First-principles data

HSE12s gives AlCrF6 (No. 148) a volume of 11.7 Å³/atom. LDA gives InSiTe3 (No. 162) (uniaxial strain ε = -2.4% along [1-100]) a volume of 29.5 Å³/atom. GGA-PBEsol gives Ga2In2P3As (No. 156) a volume of 23.4 Å³/atom. LDA predicts that dialuminum tritelluride (No. 44) has a volume of 30.2 Å³/atom. MACE-MPA-0 (machine-learned potential) gives Al2GaInAs2Sb2 (No. 3) a volume of 28.0 Å³/atom. SevenNet-l3i5 (machine-learned potential) predicts that TaNbRu4Pt2 (I4/mmm) has a volume of 15.3 Å³/atom. PBEsol+D3(BJ) predicts that LaLi2AgP2 (No. 164) (uniaxial strain ε = -3% along [0001]) has a volume of 16.5 Å³/atom. r²SCAN+SOC gives AcGaF6 (R-3m) a volume of 12.8 Å³/atom. LDA gives Sn2GeSSe5 (No. 156) a volume of 22.9 Å³/atom. AM05 predicts that IrKSe2 (No. 164) has a volume of 22.9 Å³/atom. SevenNet-0 (machine-learned potential) predicts that ZnPb3Se4 (No. 121) has a volume of 35.3 Å³/atom. HSE06 predicts that Ti2Pt3 (C2/m) has a volume of 15.2 Å³/atom. GGA-PBEsol gives ordered Ga0.25Al0.75N (No. 8) ((001) in-plane biaxial strain of -0.5%) a volume of 10.6 Å³/atom. GGA-PBEsol gives Ca2PdZn2 (C2/m) a volume of 21.2 Å³/atom. GGA-PBEsol predicts that Pb3Mg2S5 (No. 166) (uniaxial strain ε = +2% along [1-100]) has a volume of 22.5 Å³/atom. HSE12s gives SnHg2GeAs4 (No. 121) a volume of 26.8 Å³/atom. Measurements on unstrained SiO2 (P3221) find a volume of 12.58 Å³/atom (298 K, diffraction). r²SCAN gives beta-cristobalite silicon(IV) oxide (No. 122) (uniaxial strain ε = -1% along [110]) a volume of 14.9 Å³/atom. r²SCAN predicts that IrLiRb2I6 (No. 164) has a volume of 39.4 Å³/atom. AM05 predicts that AlNiP (No. 216) has a volume of 13.3 Å³/atom. HSE06 gives Pd2Rb4SeS3 (No. 8) a volume of 27.5 Å³/atom. HSE06 gives ZrSnNa2Se2S2 (No. 10) a volume of 23.7 Å³/atom. SevenNet-0 (machine-learned potential) gives ZnHf2In3 (P2/m) (remark: doubtful: it relaxed to a cell whose proportions differ from the given one's by over 8%) a volume of 20.9 Å³/atom. As measured, unstrained ZnS (P63mc) has a volume of 19.81 Å³/atom (diffraction). GGA-PBEsol predicts that 2H-zinc(II) sulfide (uniaxial strain ε = -1.5% along [1-100]) has a volume of 19.1 Å³/atom. r²SCAN gives MoV5 (No. 65) a volume of 13.6 Å³/atom.